Calculated properties

Compound  Space group  System  Method  Remark  Result  measured
perovskite SmMnO3  -  -  r2SCAN+U  -  cell volume per atom 11.8 Å^3/atom  volume = 11.73 Å³/atom (diffraction)
CeOF2  No. 14  without spin polarization  DFT (r2SCAN)  -  E_f -3.89 eV/atom  -
SrPd2Cd2  I4/mmm  -  r2SCAN+rVV10  -  bulk modulus B 73 GPa  -
BaSbS2I  C2/c  -  DFT-PBE  -  density 4.45 g/cm^3; signed distance to the hull of all other phases (positive above) 30 meV atom⁻¹; cohesive energy 3.52 eV/atom  -
NiMnP2O7  No. 5  -  r2SCAN+U  -  cell volume per atom 10.9 Å^3/atom  -
FeRuCl6  P312  -  r2SCAN+U  -  total magnetic moment per atom 0.00 μB per atom  -
Mn2CoSn  No. 25  -  DFT-PBE  -  density 8.38 g/cm^3; signed distance to the hull of all other phases (positive above) 153 meV atom⁻¹; cohesive energy 3.89 eV/atom; DOS(E_F) 0.80 per eV per atom  -
CdSiSb2  No. 122  -  hybrid DFT (HSE06)  -  calculated band-gap energy 0.95 eV  -
YZnSi  No. 119  -  DFT (r2SCAN)  -  E_f -0.69 eV/atom  -
GdRhIn  No. 189  -  DFT (r2SCAN)  -  largest local moment 7.10 μ_B; magnetization 0.00 T; magnitude of the spin polarisation P at the Fermi energy 0.0 %; energy gain of the FM state over the most stable alternative spin configuration -3 meV per magnetic atom  -
rutile MnF2  No. 136  -  DFT (HSE06)  -  HSE06 starting-point band gap for G0W0 4.77 eV  -
Li2Cr3O6  No. 12  -  DFT (r2SCAN)  -  density 4.25 g/cm^3; signed distance to the hull of all other phases (positive above) 43 meV atom⁻¹; cohesive energy 5.11 eV/atom; DOS(E_F) 0.16 per eV per atom  -
CaC2  Cmcm  -  DFT (r2SCAN)  -  density 2.76 g/cm^3; cohesive energy 5.85 eV/atom; DOS(E_F) 0.19 per eV per atom  CaC2 (tetragonal, I4/mmm): density = 2.22 g/cm³ (298 K)
spinel LiCrGeO4  No. 74  element: Li  DFT (r2SCAN)  -  average binding energy of the Li atoms 4.86 eV/atom; average voltage for full Li extraction 4.86 V; Li-induced volumetric strain with respect to the empty framework 3.7 %; ΔE vs. competing phases (all Li extracted) 241 meV atom⁻¹; mean Li extraction potential from full to zero Li content 4.86 V  -
GaVO3  No. 148  -  DFT (r2SCAN)  -  density 5.66 g/cm^3; cohesive energy 5.54 eV/atom  -
TlSbSe2  No. 11  -  hybrid DFT (HSE06)  -  calculated band-gap energy 1.02 eV  TlSbSe2 (monoclinic, P21): band gap = 0.82 eV (single crystal)
Na5La6O6Br13  No. 3  without spin polarization  DFT (r2SCAN)  -  E_f -2.55 eV/atom  -
L11 AgSbTe2  -  -  HSEsol  -  density 7.40 g/cm^3; signed distance to the hull of all other phases (positive above) 21 meV atom⁻¹  AgSbTe2 (Fm-3m): density = 7.12 g/cm³ (composition may be Ag19Sb29Te52)
RhBiSb  No. 14  -  DFT (r2SCAN)  -  E_f -0.37 eV/atom  -
Ti2OsIr  No. 123  -  DFT (r2SCAN)  -  E_f -0.84 eV/atom  -
CaPm2Al2O7  I4/mmm  -  DFT (r2SCAN)  4f moments left out  total magnetic moment per atom 0.00 μB per atom  -
KIrIn4  No. 125  without spin polarization  DFT (r2SCAN)  -  E_f -0.13 eV/atom  -
BeV2O6  No. 122  temperature: 800  PET-MAD corrected by r2SCAN, by classical dynamics  -  average linear CTE (300–800 K) -7.0 ppm/K  -
Na5InS4  No. 31  -  DFT (r2SCAN)  -  density 2.45 g/cm^3; cohesive energy 3.17 eV/atom  -
Tl2Pb2Se3  No. 166  -  r2SCAN+rVV10  -  E_f -0.56 eV/atom  -
VMnFe4Si2  No. 141  -  DFT-PBE  -  total magnetic moment per atom 0.49 μB per atom  -
Ag2NiO2  No. 12  -  DFT-PBE  -  calculated band-gap energy 0.00 eV  band gap = 0 eV (a metal, no gap)
Zr3N2Se2Br2  No. 164  -  DD-r2SCANH with spin-orbit coupling  -  calculated band-gap energy 0.88 eV  -
FeP2S2  P21/c  -  DFT (r2SCAN)  -  cell volume per atom 14.6 Å^3/atom  -
ZrMoGe  P-62m  -  DFT (r2SCAN)  -  E_f -0.55 eV/atom  -
ThGeF8  Pm  -  r2SCAN+rVV10  -  total magnetic moment per atom 0.00 μB per atom  -
Hf2Ni  No. 70  -  DFT-PBE  -  E_f -0.32 eV/atom  -